Simulation summary

SbCrNbO6 (space group P321) by r2SCAN meta-GGA → magnetization M 0.44 μB per atom
Mn5Co4Pt (space group P4/mmm) by revTPSS (remark: doubtful: it includes the strain energy of another functional's geometry) → ΔE_f -0.12 eV/atom
V2InC (space group P63/mmc), +3% biaxial strain in (0001), no Poisson relaxation by DFT (PBEsol) → average DOS within approximately ±0.2 eV of the Fermi level 0.812 states/eV per atom, ΔE vs. the undeformed cell 26.68 meV/atom, average in-plane normal stress (+ tensile, − compressive) 9.512 GPa
MgGd2Ge2 (space group P4/mbm) by DFT (PBEsol) → volume 22.2 A^3/atom [measured: volume = 22.77 Å³/atom (diffraction)]
Hf2Ti3CN4 (space group R-3m) by DFT-LDA → computed band gap 0.00 eV
t-HfO2, uniaxially strained by +3% along [001], zero transverse strain by PET-OMAD-S (machine-learned potential) → ΔE vs. the undeformed cell 8.267 meV/atom, applied uniaxial stress (σ > 0 for tension) 7.719 GPa
CsCl-type AuMg, uniaxially strained by +3.6% along [001] by EAM (force field) → volume 19.0 A^3/atom [measured: unstrained AuMg (Pm-3m): volume = 17.31 Å³/atom (diffraction)]
Pb2SeCTe5 (space group P3m1) by rev-vdW-DF2 → ΔE_f 0.38 eV/atom
Pb3SiC2 (space group P3m1) by rev-vdW-DF2 → volume 20.7 A^3/atom
La4CuGaO8 (space group C2/m) by DFT (PBEsol) → avg. NN distance at the Ga site (4 neighbors) 1.909 Å
CdSnSeTe (space group P3m1) by DFT (PBE) → average DOS within approximately ±0.2 eV of the Fermi level 0.055 states/eV per atom
NaSi (space group Pm-3m) by DFT (PBE) → average DOS within approximately ±0.2 eV of the Fermi level 0.421 states/eV per atom, avg. Fermi velocity v_F 11.19 10⁵ m/s, relative total energy (C2/c phase taken as zero) 482.3 meV/atom
Sc2O3 (space group R-3c) by PET-MAD-S 1.6 (machine-learned potential) → polycrystalline shear modulus in the Voigt-Reuss-Hill approximation 86.77 GPa, modulus of elasticity (Hill average) 224.4 GPa, single-crystal elastic constant C11 315.1 GPa, single-crystal elastic constant C12 154.2 GPa, single-crystal elastic constant C13 110.9 GPa, single-crystal elastic constant C33 260.4 GPa [measured: Sc2O3 (Ia-3): shear modulus = 90.5 GPa (on a polycrystal), Young's modulus = 229 GPa (powder, sonic resonance)]
PHF2 (space group P212121), -1.5% biaxial strain in the (001) plane by r2SCAN+D3(BJ) → cell length a 4.202 Å, lattice constant b 6.007 Å, c lattice constant 7.535 Å, density 2.444 g/cm³, average nearest-neighbor distance ⟨d_NN⟩ 1.506 Å, minimum first-shell coordination distance d_min of F 1.599 Å
Hf2SSeTe2 (space group P3m1), P3m1 ordering, 10% unlike pairs by r2SCAN+rVV10 → average DOS within approximately ±0.4 eV of the Fermi level 0.172 states/eV per atom
Pb4SSeTe2 (space group Pmm2), biaxial ε_∥ = -0.8%, (001) plane by DFT (PBE) → volume 31.7 A^3/atom
Ba2SrTi3O9 (space group Pmm2), +2% uniaxial strain along [010] by vdW-DF-cx → computed lowest direct bandgap 2.260 eV
SnGeSe4 (space group P-3m1) by r2SCAN+rVV10 (remark: doubtful: it includes the strain energy of another functional's geometry) → ΔE_f -0.27 eV/atom
Nd6Hf3Cr4Ni (space group P63/mmc) by DFT (PBE) → ΔE_f 0.34 eV/atom
Li2Hf2MnF14 (space group C2/m) by PBE+U → maximum local spin moment 3.340 μB
CoWP (space group Pnma), biaxial ε_∥ = +2.4%, (001) plane by PET-OMat-S (machine-learned potential) → ΔE vs. the undeformed cell 18.15 meV/atom, average in-plane normal stress (+ tensile, − compressive) 9.619 GPa
Ga8SeS7 (space group P3m1), at a pressure of 2 GPa by PBE+D3(BJ) → computed lowest direct bandgap 1.574 eV
Hf3Ru3As2P (space group P-6) by PET-MAD-S 1.6 (machine-learned potential) → ΔE_f -0.95 eV/atom
WMo3O12 (space group Pm), +1.5% biaxial strain in the (001) plane, other dimensions held by rev-vdW-DF2 → computed lowest direct bandgap 2.435 eV